crystal, symmetry, method, remark, result, experiment
RbLiO, P63/mmc, SCAN, -, volume 15.2 Å³/atom, RbLiO (Pnma): volume 17.11 Å³/atom (diffraction)
Ba2FeTaO6 (barium iron tantalum oxide), P4/mmm, WC, not the ground state, magnetic moment 0.43 μB/atom, -